We ran PBEsol on In$_{2}$NP(11$\bar{2}$0) surface [P3m1] (9.7 Å film) and found that its calculated E$_{g}$ is 0.3 eV.

When an Y atom occupying a Lu lattice site (YLu) in LuScB$_{2}$S$_{6}$ [R$\bar{3}$] (1 in 4) is calculated with r²SCAN, the length of lattice vector a is 6.042 Å, the unit-cell parameter c is 19.19 Å, the ⟨d$_{NN}$⟩ (dopant site, 6-fold coordination) is 2.744 Å and the volume change per atom is 0.670 %.

When Sr$_{2}$TiSnO$_{6}$(100) surface [I4/m] (8.4 Å film) is calculated with PBEsol, the average distance from each atom to its closest neighbor is 2.036 Å, the film thickness t from the outermost nuclear positions is 7.784 Å and the min. internuclear distance is 1.753 Å.

When alpha-cristobalite SiO2 [P43212] is calculated with PBE, the V/N is 15 Å3/atom. In the lab, SiO2 (P43212) shows a volume of 14.40 Å³/atom (338 K, diffraction).

When a C atom occupying a N lattice site (CN) (next to 4 In and 2 Y) in YIn$_{3}$N$_{4}$ [Pm$\bar{3}$m] (1 in 16) is calculated with r²SCAN (remark: doubtful), the electronic density of states near the Fermi level (within about 0.4 eV) is 0.155 states/eV per atom.

When the (110) surface of zinc-blende CdS [F-43m] (12.6 Å film) is calculated with PBE, the average distance from each atom to its closest neighbor is 2.515 Å, the film thickness t from the outermost nuclear positions is 10.77 Å and the min. internuclear distance is 2.478 Å.

We ran PBE+D3(BJ) on layered α-LiAlO$_{2}$(11$\bar{2}$0) surface (5.6 Å film) and found that its ionisation energy is 5.9 eV.

We ran PBE on Cd$_{2}$Mn$_{3}$Te$_{5}$(11$\bar{2}$0) surface [R3m] (4.5 Å film) (remark: not the ground state; doubtful: it includes the strain energy of another functional's geometry) and found that its surface energy per unit area is 0.3 J/m2.